Task: estimate the PBE result for BaSi (space group #63).
Answer: lattice parameter a 5.042 Å, unit-cell parameter b 12.12 Å, lattice constant c 4.148 Å, density 4.334 g/cm^3, average nearest-neighbour interatomic distance 2.957 Å and smallest interatomic separation 2.501 Å
Experimentally, BaSi (Cmcm) has a = 5.028, b = 11.929, c = 4.131 Å (diffraction, on the paper's own axes) and a density of 4.433 g/cm³ (X-ray).

Task: estimate the LDA result for MgCuAl2 (space group Cmcm) (remark: doubtful: it includes the strain energy of another functional's geometry).
Answer: formation energy -0.18 eV/atom
In experiments on it, the formation enthalpy is -63.3 kJ/mol.

Task: estimate the LAK result for vanadium incorporated on the tungsten sublattice in ordered W0.5Mo0.5O3 (space group #103) (1-in-4 replacement) (remark: doubtful).
Answer: total spin magnetic moment of the cell 0.945 Bohr magnetons

Q: What does r2SCAN give for AlB2-type B2Y (11-20) (6.5 Å thick film)?
A: The work function Φ is 2.66 eV.

Task: estimate the PET-OMat-S (machine-learned potential) result for geikielite (MgTiO3) (space group R-3).
Answer: mean atomic volume 10.5 A^3/atom
Experimentally, MgTiO3 (R-3) has a volume of 10.25 Å³/atom (diffraction).

Q: What does r2SCAN+D3(BJ) give for SnSiO4 (space group P2)?
A: The computed electronic band gap is 3.33 eV.

Task: estimate the PBE+D3(BJ) result for a free-standing 2D crystal of Janus SSeSn (space group #156) (4 monolayers) (remark: doubtful).
Answer: valence band maximum below the vacuum level 6.36 eV

Task: estimate the PBE+D3(BJ) result for SSb2SeTe (space group #6).
Answer: softest optical mode frequency at q = 0 (negative if unstable) 40.29 cm⁻¹

Task: estimate the PBEsol result for AsMgPSi (space group #24).
Answer: mean atomic volume 21.9 A^3/atom

Task: estimate the r2SCAN result for CGe4Si5 (11-20) (space group #160) (3.8 Å thick film).
Answer: computed minimum vertical band gap 0.811 eV

Task: estimate the PBEsol result for a neutral missing nitrogen atom (site 2 of 2) in CHf4N2 (space group #67) (28-atom host supercell).
Answer: mean outward relaxation of the nearest neighbours around the defect 0.050 Å and largest host-atom relaxation distance 0.086 Å

Task: estimate the LDA result for AlIn5Ga2Te3Se5 (space group Pm) (remark: doubtful: it includes the strain energy of another functional's geometry).
Answer: enthalpy of mixing ΔH_mix from the Pm end members In6Ga2Te3Se5 and Al6Ga2Te3Se5 3.222 meV/atom